Computed values

According to r²SCAN+D3(BJ), Mo3NbS8 in Imm2 (+2.4% (010) biaxial strain, out-of-plane dimension fixed) (remark: doubtful) has a density of states within about 0.4 eV of the Fermi level of 0.220 states/eV per atom.
At the LDA level, NbP3TaW in P3m1 shows a volume of 14.9 Å³/atom.
At the PBEsol level, AgSbSe2 in P3m1 (at 4 GPa) shows a calculated smallest direct gap of 0.382 eV.
At the optB88-vdW level, TiWC in P3m1 (remark: doubtful: it includes the strain energy of another functional's geometry) shows a formation energy of -0.55 eV/atom.
At the PBEsol level, a sheet of WVS2Te2 (+1.5% biaxial strain in its plane) shows a calculated band gap of 0.00 eV.
At the PBE level, PtNiSi2 in Pmc21 (+1.5% biaxial strain in the (100) plane) shows a lattice constant a of 3.415 Å, a lattice constant b of 5.950 Å, a lattice constant c of 5.491 Å, a density of 9.227 g/cm³, a mean distance to the nearest neighbour of 2.348 Å and a shortest distance from Si to its first shell of neighbours of 2.323 Å.
According to PBE, AlFeHoPr3 in F-43m has a formation energy of -0.09 eV/atom.
According to LDA, rutile O2Sn in P42/mnm (remark: doubtful: it includes the strain energy of another functional's geometry) has an energy relative to the C2221 structure of -619.7 meV/atom.
At the MACE-MPA-0 (machine-learned potential) level, Hf3P2S3 in P-62m (ε_biax = +1% in the (0001) plane) shows a volume of 19.3 Å³/atom.
At the PBEsol level, ferroelectric CsH2O4P (ε_biax = -1.6% in the (001) plane) shows a calculated smallest direct gap of 5.492 eV.
At the PBEsol level, CdMnTe2 in P3m1 (remark: not the ground state) shows a magnetic moment of 1.25 μB/atom.
According to PBEsol, NbO5V in Cm (-3.6% (001) biaxial strain, out-of-plane dimension fixed) (remark: doubtful) has a hole mass (harmonic mean over directions) of 1.966 m_e.
According to PBE, Al8Fe4La in I4/mmm has a lattice constant a of 8.841 Å and a lattice constant c of 5.042 Å. In the lab, Al8Fe4La (I4/mmm) shows a = 8.9 Å (tetragonal).
According to PBEsol, K2MnF6 in Fm-3m has a largest spin moment on one atom of 2.692 μB.
According to HSE03, GaN in Fm-3m (lattice parameters set to AlN values) has a calculated band gap of 2.66 eV. Experimentally, unstrained GaN (P63mc) has a band gap of 3.3 eV (298 K).
According to PBEsol, FTa2 in Fmmm (remark: without LO-TO splitting) has a highest zone-center phonon of 445 cm-1.
At the PBE level, cubic antiperovskite Cu3NPd shows a lowest optical phonon at the zone centre (negative if imaginary) of 130.6 cm⁻¹.
According to GW (G₀W₀@LDA), 3C-CSi has a calculated band gap of 2.29 eV. Measurements on it find a band gap of 2.3 eV (β (cubic, 3C)).
At the PBEsol level, SnGe in P63mc shows a density of 5.566 g/cm³, a mean distance to the nearest neighbour of 2.643 Å, a lattice constant a of 4.312 Å, a lattice constant c of 7.089 Å and a shortest distance from Sn to another atom of 2.643 Å.
At the PBE level, Nd2VCrO6 in P4/mmm shows a magnetic moment of 1.01 μB/atom.
At the PET-MAD-S 1.6 (machine-learned potential) level, Mo3Mn3Pt2 in P-6m2 (+0.8% uniaxial strain along [1-100]) shows a volume of 13.9 Å³/atom.
According to PBEsol, CdZn5SeTe5 in P3m1 (+1.6% biaxial strain in the (11-20) plane) (remark: doubtful: the gap is so narrow that the bands may be inverted) has an electron effective mass of 0.07 m_e.
According to PET-OMat-S (machine-learned potential), Ni3Ru7 in Amm2 (ε_biax = +0.8% in the (100) plane) has an energy relative to the unstrained cell of 2.637 meV/atom and a mean in-plane stress, positive in tension of 4.003 GPa.
According to PBE, TiTaNb4N6 in P3m1 has a formation energy of -1.21 eV/atom.
At the LDA level, fluorite TiO2 in Fm-3m (at 6 GPa) shows a calculated band gap of 1.07 eV. When TiO2 (anatase, I41/amd) at ambient pressure is measured, the band gap is 3.2 eV.
At the PBEsol level, In3GaTe2Se2 in F222 (-2% uniaxial strain along [001]) shows a volume of 27.0 Å³/atom.
According to LDA, ZrO2 in Pca21 (+2.4% uniaxial strain along [100], other dimensions held) has a calculated smallest direct gap of 3.918 eV. Experiment gives unstrained ZrO2 (monoclinic, P21/c) a smallest direct gap of 5.3 eV (electron energy loss spectroscopy).
At the EAM (force field) level, hcp Ag in P63/mmc shows an elastic constant C44 of 22.19 GPa.
At the GW (G₀W₀@PBE) level, O2SnZn in P4mm shows a calculated band gap of 2.20 eV.
At the PBEsol level, RhCo4Ni in P3m1 (+1.5% uniaxial strain along [1-100]) shows a volume of 11.2 Å³/atom.
At the r2SCAN level, a two-dimensional crystal of MoS4Se2W2 (biaxial strain ε∥ = +3%) (remark: doubtful) shows an electron affinity of 4.60 eV.
According to PBE, AlB3P4 in P-43m (+4.5% uniaxial strain along [111], other dimensions held) has a calculated smallest direct gap of 0.654 eV.